{"formula": "lithium magnesium vanadium oxide LiMgVO4", "sg": "#63", "case": "Va(V)^× center, supercell size: 28 atoms", "xc": "DFT-PBEsol", "calculated maximum gap around the Fermi energy [eV]": 1.282, "calculated highest occupied to lowest unoccupied eigenvalue gap [eV]": 0.144, "measured": "undoped LiMgVO4 (Cmcm): band gap = 3.43 eV (powder, UV-Vis diffuse reflectance)"}
{"formula": "indium gallium telluride InGaTe2", "sg": "#186", "case": "two-dimensional crystal, 3 monolayers", "xc": "optB86b-vdW", "remark": "doubtful", "ionization potential (IP) [eV]": 4.88}
{"formula": "MoCrAl intermetallic", "sg": "#107", "case": "(110) facet, film thickness 8.8 Å", "xc": "PW91", "remark": "doubtful", "WF [eV]": 4.63}
{"formula": "SrAg2 intermetallic", "sg": "#74", "case": "La(Sr) center, doped with 12.5% lanthanum", "xc": "DFT-r2SCAN", "a [angstrom]": 4.801, "b lattice parameter [angstrom]": 7.702, "unit-cell edge length c [angstrom]": 8.265, "average distance from the dopant site to its 16 nearest neighbors [angstrom]": 3.554, "change in average atomic volume [%]": -0.379}
{"formula": "rucklidgeite (PbBi2Te4)", "case": "two-dimensional crystal, 1 monolayer", "xc": "r2SCAN+rVV10", "calculated VBM–CBM gap [eV]": 1.31, "measured": "PbBi2Te4 (R-3m): band gap = 0.23 eV (an indirect gap, at 17 K, by angle-resolved photoemission, on a single crystal)"}
{"formula": "CsTlClBr", "sg": "#99", "xc": "PET-OMAD-S (machine-learned potential)", "formation energy [eV atom⁻¹]": -1.43}
{"formula": "orthorhombic GeS", "sg": "#62", "case": "two-dimensional crystal, 3 monolayers", "xc": "DFT (LDA)", "ionization potential (IP) [eV]": 5.22, "measured": "GeS (orthorhombic (GeS-type, Pnma)): ionisation energy = 5.7 eV (photoemission)"}
{"formula": "Ca2F3Cl", "sg": "#160", "xc": "PET-MAD-S 1.6 (machine-learned potential)", "B0 [GPa]": 52}
{"formula": "Pb3SnTi2O9", "sg": "P1", "case": "neutral Pb vacancy (3-fold site), 45-atom cell, from the pure elements", "xc": "DFT (LDA)", "remark": "doubtful: it relaxed to a cell whose proportions differ from the given one's by over 8%", "energy of formation [eV]": 4.38}
{"formula": "matlockite-type BaFBr", "xc": "HSEsol", "calculated maximum gap around the Fermi energy [eV]": 5.902, "calculated highest occupied to lowest unoccupied eigenvalue gap [eV]": 5.902, "measured": "optical gap = 7.6 eV (excitation spectrum threshold)"}
{"formula": "Th2SiGe", "sg": "Pmc21", "xc": "r2SCAN+SOC", "remark": "doubtful: it includes the strain energy of another functional's geometry", "formation energy [eV atom⁻¹]": -0.77}
{"formula": "Ga3AlAs2Bi2", "sg": "#8", "case": "(010) facet, film thickness 10.8 Å", "xc": "PBE+D3", "remark": "doubtful: it includes the strain energy of another functional's geometry", "surface energy [J/m2]": 0.55}
{"formula": "half-Heusler ZrPdSn", "xc": "DFT-PBEsol", "formation energy [eV atom⁻¹]": -0.84}
{"formula": "potassium gallium chloride K3GaCl6", "sg": "#225", "xc": "PBE+D4", "remark": "doubtful: it includes the strain energy of another functional's geometry", "formation energy [eV atom⁻¹]": -1.67}
{"formula": "GeSb2SeTe3", "sg": "#8", "case": "two-dimensional crystal, 1 monolayer", "xc": "r2SCAN+rVV10", "calculated VBM–CBM gap [eV]": 0.43}
{"formula": "antifluorite K2S", "case": "Bi(S) center, 1/8 substitution", "xc": "DFT-r2SCAN", "a [angstrom]": 7.542, "average distance from the dopant site to its 8 nearest neighbors [angstrom]": 3.481, "change in average atomic volume [%]": 5.469}